Calculated properties

Within MACE-MPA-0 (machine-learned potential), bismuth replacing platinum (Bi<sub>Pt</sub>) in Sr<sub>2</sub>TiPtO<sub>6</sub> (I4/m) (substituted fraction x = 1/4) is found to have a substitution energy of -0.43 eV.
Within DFT-HSE06, a neutral francium vacancy (V<sub>Fr</sub>) in Fr<sub>2</sub>AsCl<sub>5</sub> (I4mm) (32-atom supercell) is found to have a calculated widest gap near the Fermi level of 3.716 eV, a net spin moment of the cell of 1 μB and a largest spin moment on one atom of 0.100 μB.
Within DFT-PBEsol, Sr substituting for Bi (6-fold site) in BiNbO4 (P-1) (12.5% Sr) is found to have a calculated widest gap near the Fermi level of 2.529 eV and a calculated gap between filled and empty levels of 0.000 eV. In the lab, undoped BiNbO4 (P-1) shows a band gap of 3.36 eV (powder, diffuse reflectance).
Within SOGGA, the (100) face of Mn<sub>2</sub>AlSi (I4/mmm) (3.7 Å thick film) is found to have a largest spin moment on one atom of 3.062 μB.